Simulation summary

triclinic Na3CoO3 (P-1) by GGA-PBE => maximum on-site magnetic moment 2.54 μ_B, saturation magnetisation μ_0M_s 0.00 T, energy of the lowest non-ferromagnetic order relative to the ferromagnetic state -10 meV per magnetic atom
fct CoPt by r2SCAN+rVV10 => maximum on-site magnetic moment 2.19 μ_B, saturation magnetisation μ_0M_s 1.08 T, magnitude of the spin polarization at the Fermi level 58 %, energy of the lowest non-ferromagnetic order relative to the ferromagnetic state 24.8 meV per magnetic atom; vs experiment: ordered moment 1.7 μB (for Co, on a powder), net moment 1.2 μB/atom
KRuO3 (R-3) by HSE => maximum on-site magnetic moment 1.54 μ_B, saturation magnetisation μ_0M_s 0.00 T, energy of the lowest non-ferromagnetic order relative to the ferromagnetic state -496 meV per magnetic atom
monoclinic NiMnO2(OH)2 (Pm) by r2SCAN+U+rVV10 => maximum on-site magnetic moment 2.54 μ_B, saturation magnetisation μ_0M_s 0.00 T, energy of the lowest non-ferromagnetic order relative to the ferromagnetic state -37 meV per magnetic atom
orthorhombic dilithium cuprate (Immm) by r2SCAN+rVV10 => maximum on-site magnetic moment 0.64 μ_B, saturation magnetisation μ_0M_s 0.00 T, energy of the lowest non-ferromagnetic order relative to the ferromagnetic state -4 meV per magnetic atom; vs experiment: ordered moment 0.96 μB (for Cu, with the whole moment ascribed to copper, at 1.5 K, by neutron diffraction, on a powder), saturation moment per atom 0.198 μB (single crystal, in a saturating field, 1.45 K, pulsed-field magnetization to 60 T)
Rb2Mn5O8 (C2) by r²SCAN (remark: the magnetic order is undecided) => maximum on-site magnetic moment 3.96 μ_B, saturation magnetisation μ_0M_s 0.00 T, energy of the lowest non-ferromagnetic order relative to the ferromagnetic state -98.8 meV per magnetic atom
rhombohedral lanthanum titanium trioxide (R-3c) by r2SCAN+U => maximum on-site magnetic moment 0.64 μ_B, saturation magnetisation μ_0M_s 0.00 T, energy of the lowest non-ferromagnetic order relative to the ferromagnetic state -20 meV per magnetic atom; vs experiment: LaTiO3 (orthorhombic perovskite, GdFeO3-type, Pnma): ordered moment 0.57 μB (for Ti, neutron powder diffraction); LaTiO3 (phase not stated): saturation moment per atom 0.0014 μB (polycrystal, 4.2 K, weak ferromagnet, approximate value)
cubic GdPt4Hg (F-43m) by r²SCAN (remark: the magnetic order is undecided) => maximum on-site magnetic moment 7.03 μ_B, saturation magnetisation μ_0M_s 0.74 T, magnitude of the spin polarization at the Fermi level 7 %, energy of the lowest non-ferromagnetic order relative to the ferromagnetic state 3 meV per magnetic atom